Calculated properties

r2SCAN0 predicts that Ag5IO6 (R-3c) (on the r2SCAN structure) has a calculated least direct gap of 2.17 eV. As measured, it has a band gap of 1.4 eV (optical).
LDA gives orthorhombic sodium metasilicate (Cmc21) an energy of formation of -2.6 eV per atom. As measured, it has a formation enthalpy of -1554.9 kJ/mol, or -2.6859 eV/atom (298 K).
LDA gives Ag2WO4 (Pnn2) (remark: the highest polar mode's) a TO phonon at Γ of 880 cm⁻¹.
r2SCAN gives monoclinic KBaB5O9 (P21/c) an energy of formation of -2.7 eV per atom.
LAK predicts that B2 LuIr (remark: in its own antiferromagnetic order) has a net moment of 0.0 μB per atom.
r2SCAN+U predicts that CoSb2O6 (P42/mnm) has a longitudinal speed of sound of 7.13 km/s, a transverse speed of sound of 3.89 km/s and a Debye temperature of 564 K.
AM05 gives galena (lead(II) sulfide) (Fm-3m) an elastic constant C33 of 142 GPa, an elastic constant C44 of 20.3 GPa and an elastic constant C66 of 20.3 GPa. In the lab, it shows a C44 of 25 GPa (single crystal).
PET-OMAD, harmonic, on a structure that the potential relaxed and DFT didn't gives zinc-blende mercury selenide a TO phonon at Γ of 125 cm⁻¹. Measurements on it find a zone-centre TO phonon of 121 cm⁻¹ (cubic).
r2SCANh gives orthorhombic tantalum nickel sulfide (Cmcm) an energy of formation of -1.1 eV per atom.
RPA gives pyrite-type ruthenium disulfide (r²SCAN-relaxed geometry) an energy of formation of -0.7 eV per atom. Experimentally, it has a formation enthalpy of -48.1 kcal/mol (298 K).
vdW-DF-cx predicts that cubic trivanadium silicide has a net moment of 0.0 μB per atom.
revPBE predicts that skutterudite CeRu4P12 has an energy of formation of -0.7 eV per atom.
rev-vdW-DF2 gives tetragonal silver gallium telluride (I-42d) a calculated least direct gap of 0.13 eV. Measurements on it find a band gap of 1.32 eV (chalcopyrite, 298 K, direct).
PBE+D3 predicts that chalcopyrite AGSe has an elastic constant C33 of 64.6 GPa, an elastic constant C44 of 14.7 GPa and an elastic constant C66 of 26.1 GPa. Experimentally, it has a C33 of 70.7 GPa (inelastic neutron scattering), a C44 of 21.2 GPa (inelastic neutron scattering) and a C66 of 24.7 GPa (inelastic neutron scattering).
LDA gives tetragonal terbium phosphate (remark: the highest polar mode's) a TO phonon at Γ of 1060 cm⁻¹.
HSEsol predicts that orthorhombic aluminum tungstate has a lattice constant a of 12.595 Å, a lattice constant b of 9.029 Å and a lattice constant c of 9.117 Å.